## Cd3Zn7Al4Se15 (P1)
DD-r2SCANH with spin-orbit coupling results
calculated band gap: 3.10 eV

## Li3GeBO5 (Pna21)
r²SCAN results
rigidity modulus: 63 GPa
Young's modulus: 158 GPa

## AgAsSe2 (P-1, no. 2)
GGA-PBEsol results
average volume per atom: 23.8 Å³ per atom
observed: AgAsSe2 (R-3m): volume 22.54 Å³/atom (diffraction)

## Ti3W2Si3O (P63/mcm, no. 193)
r²SCAN results
calculated density: 8.42 g/cm3
signed distance to the hull of all other phases (positive above): -3 meV per atom
E_coh: 6.28 eV/atom
electronic density of states at the Fermi level N(EF): 0.42 per eV per atom

## RbAl9Ti2O18 (P-3m1, no. 164)
r²SCAN results
rigidity modulus: 32 GPa
Young's modulus: 79 GPa

## Rb3AlO3 (P-1, no. 2)
G0W0 from r2SCAN (with r2SCAN's spin-orbit coupling added) results
calculated direct bandgap Eg,dir (G0W0 with SOC): 4.82 eV
smallest vertical gap minus band gap by single-shot GW including spin-orbit effects: 0.06 eV

## SrCa3Zr16C12N8 (R-3m, no. 166)
r²SCAN results
calculated density: 6.00 g/cm3
signed distance to the hull of all other phases (positive above): 39 meV per atom
E_coh: 6.99 eV/atom
electronic density of states at the Fermi level N(EF): 0.12 per eV per atom

## Fe5Zn (P4/mmm)
r²SCAN results
calculated density: 7.94 g/cm3
signed distance to the hull of all other phases (positive above): 24 meV per atom
E_coh: 4.12 eV/atom
electronic density of states at the Fermi level N(EF): 0.53 per eV per atom

## half-Heusler TiRuSb (F-43m, no. 216)
r²SCAN results
formation enthalpy: -0.54 eV/atom

## LaBiO4 (P21/c, no. 14), element: O, face: (1 0 0)
r²SCAN results
E_f(V_O) at the surface: 1.23 eV

## Nb2FeAl3 (P4332, no. 212)
r²SCAN results
formation enthalpy: -0.42 eV/atom

## Li7RhO16 (C2/m, no. 12)
a learned potential, on a structure that the potential relaxed and DFT didn't results
MLIP-relaxed volume (no DFT relaxation): 8.93 Å³ per atom
MLIP formation energy (MLIP-relaxed structure, no DFT relaxation): -0.959 eV/atom
MLIP energy above competing phases (MLIP-relaxed structure, no DFT relaxation): 138 meV per atom